* ScInTe3 (Cmc2_1): r2SCAN+D3(BJ) harmonic average of the effective mass of holes over crystal directions 0.404 mₑ
* CdSnSSe (Pmm2), at 4 gigapascals: OFR2 theoretical Eg 0.0 eV
* Ti3PtO (Pm-3m): MS-B86bl density of states within about 0.2 eV of the Fermi energy 0.701 states/eV per atom, DOS spin polarization near EF 44.67 %, highest spin magnetic moment among all atomic sites 0.310 μ_B
* Co2C (Pnnm), [100] axis strained uniaxially by -1.5%: r2SCAN unit cell dimension a 4.258 Å, b-axis lattice constant 4.356 Å, cell parameter along the c axis 2.871 Å, ρ 8.100 g/cm^3, average nearest-neighbour interatomic distance 1.880 Å, minimum first-shell coordination distance d_min of Co 1.880 Å; vs experiment: Co2C (Pnnm): a = 4.371, b = 4.447, c = 2.897 Å (diffraction, on the paper's own axes); unstrained Co2C (Pnnm): density = 7.651 g/cm³ (X-ray)
* FeCo2Ge (P4/mmm): PBEsol net magnetic moment μ 1.3 μB/atom; vs experiment: FeCo2Ge (full-Heusler, Fm-3m): saturation moment per atom = 1.385 μB
* FeCuBi2O6 (R3): HLE17 (remark: not the ground state) net magnetic moment μ 0.3 μB/atom
* Sc2N3 (P-3m1): LDA (remark: doubtful: it relaxed to a cell whose proportions differ from the given one's by over 8%) lowest zone-centre optic mode frequency (negative when imaginary) -208.5 cm^-1
* K2CdGeSe3S (Cmc21): r2SCAN electron effective mass 0.51 mₑ
* CrAl5 (P-62m): HSE06 highest spin magnetic moment among all atomic sites 3.227 μ_B
* alpha-Y2Si2O7 (P-1), -0.5% uniaxial strain along [001]: r2SCAN total (electronic + ionic) dielectric constant 13
* Al5GaP5As (Pmm2), +6.75% shear strain between [001] and [010]: HSE06 electron effective mass 0.32 mₑ
* Sr2In6Ga (P-3m1), cell parameters taken from Sr2In6Sn: WC (remark: doubtful) density of states within about 0.2 eV of the Fermi energy 0.446 states/eV per atom
* Y6MoO12 (R-3): r2SCAN (remark: doubtful: the result may have an error that comes from the set-up or the analysis) electron effective mass 6.25 mₑ
* K2CoTe2 (Ibam), FM: optB88-vdW density of states within about 0.4 eV of the Fermi energy 0.835 states/eV per atom, DOS spin polarization near EF -48.05 %, highest spin magnetic moment among all atomic sites 1.941 μ_B
* CrVF6 (R-3): B3PW91 highest spin magnetic moment among all atomic sites 2.860 μ_B
* PuOs2Si2 (I4/mmm): optB86b-vdW net magnetic moment μ 1.0 μB/atom
* Si2H8N2 (P2_1/c), at 2 gigapascals: HSE06+D3 unit cell dimension a 5.082 Å, b-axis lattice constant 5.895 Å, cell parameter along the c axis 8.044 Å, ρ 1.381 g/cm^3, average nearest-neighbour interatomic distance 1.247 Å, average of the 2 shortest interatomic distances from the Si site 1.482 Å
* TiAu6Pb (C2/m): optB88-vdW density of states within about 0.2 eV of the Fermi energy 0.460 states/eV per atom
* Ti7Mn2 (C2/m), +0.8% equibiaxial strain in (001): SevenNet-l3i5 (machine-learned potential) energy difference ΔE with respect to the unstrained lattice 0.875 meV atom⁻¹, average of the two in-plane principal stresses (tension taken as positive) 1.148 GPa
* UAg2Si2 (I4/mmm): LDA (VWN) net magnetic moment μ 0.5 μB/atom
* Ge3Si2C (P3m1), at 6 gigapascals: r2SCAN volume change -5.523 %
* TiSiO4 (I4_1/a), [110] axis strained uniaxially by +1.5%: MACE-MPA-0 (machine-learned potential) average volume per atom 9 Å^3/atom
* VMo3B4 (Pm): r2SCAN unit cell dimension a 4.474 Å, b-axis lattice constant 3.054 Å, cell parameter along the c axis 5.865 Å, ρ 7.918 g/cm^3, average nearest-neighbour interatomic distance 2.055 Å
* AgAl (P2_13): r2SCAN-L density of states within about 0.2 eV of the Fermi energy 0.214 states/eV per atom